## cobalt gallium germanide (Co4Ga3Ge) (No. 146), (21-31)-oriented surface
DFT (r2SCAN) results
surface energy σ: 1.55 J m⁻²

## Sc-Cu compound Sc3Cu (No. 62)
r2SCAN+rVV10 results
net magnetic moment μ: 0.00 Bohr magnetons per atom

## sodium zinc tin oxide (Na2ZnSnO4) (No. 7)
r2SCAN+rVV10 results
ρ: 4.27 g/cm3
formation energy ΔEcp relative to the most competing phases: 142 meV/atom
cohesive energy: 4.11 eV per atom

## lanthanum tungsten oxide (La3WO7) (No. 11)
r2SCAN+U results
ρ: 7.24 g/cm3
formation energy ΔEcp relative to the most competing phases: 10 meV/atom

## La2MgIrO6 (P21/c)
DFT (r2SCAN) results
remark: the magnetic order is undecided
maximum atomic magnetic moment μ_max: 0.47 μB
spontaneous magnetization: 0.09 T
energy of the lowest non-ferromagnetic order relative to the ferromagnetic state: 2 meV per magnetic atom
experimental value: ordered moment = 0.6 μB (for Ir, new refinement of earlier neutron powder data)

## Al48Ge11O94(CO2) (No. 12)
DFT (r2SCAN) results
average volume per atom: 9.9 A^3/atom

## LaYO2(O2) (Cm)
DFT (r2SCAN) results
E_f: -3.17 eV per atom

## strontium manganese chloride (Sr2MnCl6) (No. 14)
r2SCAN+U+rVV10 results
average volume per atom: 25.1 A^3/atom

## Ca4Al2Si2O11 (No. 5)
PBE0 results
calculated minimum vertical gap between the valence and conduction bands: 7.35 eV
ρ: 3.62 g/cm3
formation energy ΔEcp relative to the most competing phases: 54 meV/atom

## Sr-Pd-Au compound SrPd4Au8 (No. 139)
DFT (r2SCAN) results
average volume per atom: 18.4 A^3/atom

## DyBr2Cl (No. 12)
r2SCAN+rVV10 results
average volume per atom: 33.3 A^3/atom

## palladium selenide (Pd7Se2) (No. 14)
DFT (r2SCAN) results
E_f: -0.17 eV per atom

## CsSrBr3 (Pnma), (100) surface
r2SCAN+rVV10 results
surface energy σ: 0.31 J m⁻²

## GeRu3O8 (Immm)
DFT (PBEsol) results
average volume per atom: 10.1 A^3/atom

## minium (trilead tetraoxide)
hybrid DFT (HSE06) results
calculated energy band gap: 2.08 eV
experimental value: band gap = 2.14 eV (red lead)

## CaTiGeO5 (No. 15)
the study of doping limits (r2SCAN, against HSE06's band edges) results
Fermi-level limit for hole doping, measured upward from the top of the valence band: 1.83 eV

## HgRu15C64O64 (No. 12)
r2SCAN+rVV10 results
net magnetic moment μ: 0.00 Bohr magnetons per atom

## Zr2Ti3Os (R-3m), (11-26) surface
DFT (r2SCAN) results
surface energy σ: 2.24 J m⁻²

## LaMnSbO (No. 129)
r2SCAN+rVV10 results
bulk modulus B: 68 GPa

## LaGaTe2 (Cmcm)
r2SCAN+rVV10 results
modulus of rigidity (G): 23 GPa
elastic modulus: 60 GPa

## hafnium tantalum nitride (Hf4TaN4) (No. 87)
DFT (r2SCAN) results
elongation of the crystal's equilibrium form: 1
flatness of the Wulff polyhedron: 1.038
percentage area of the main crystallographic form in the equilibrium habit: 62 %
average surface energy of the equilibrium crystal shape: 1.86 J m⁻²
E_f of a 5 nm nanoparticle: -1.421 eV per atom
particle sphericity from the Wulff construction: 0.83

## Ta-Pd compound Ta4Pd (No. 69)
DFT (r2SCAN) results
modulus of rigidity (G): 55 GPa
elastic modulus: 151 GPa

## Sm-Ir-In compound SmIrIn (No. 189)
DFT (r2SCAN) results
ρ: 11.56 g/cm3
formation energy ΔEcp relative to the most competing phases: -8 meV/atom
N(EF): 0.70 per eV per atom

## lanthanum titanium tantalum carbide (LaTi7Ta8C16) (No. 2), (132)-oriented surface
DFT (PBEsol) results
E_vac − EF: 3.48 eV

## Fe3AlC (R-3m)
DFT (r2SCAN) results
average volume per atom: 11.1 A^3/atom

## Li2ZnGeTe4 (No. 82), (110)-oriented surface
RPBE results
DFT-RPBE adsorption energy E_ads of H: 0.43 eV

## scandium bismuth telluride (Sc2BiTe) (No. 194), (10-11)-oriented surface
DFT (r2SCAN) results
surface energy σ: 0.72 J m⁻²

## LiGdCu2Sb2 (P3m1)
DFT (r2SCAN) results
bulk modulus B: 71 GPa

## beta-yttrium trialuminide
DFT (r2SCAN) results
modulus of rigidity (G): 56 GPa
elastic modulus: 135 GPa

## zirconium telluride (Zr5Te4) (No. 87), (110)-oriented surface
DFT (r2SCAN) results
adsorption energy of intact H2 (r²SCAN): -0.24 eV

## La-Y-Pt compound La2Y3Pt4 (No. 14), (100)-oriented surface
the study of adsorption in BEEF-vdW (on RPBE's structures) results
BEEF-vdW ensemble standard deviation of the CO adsorption energy: 0.24 eV

## barium bismuth antimonide (Ba2BiSb2) (No. 71)
r2SCAN+rVV10 results
E_f: -1.02 eV per atom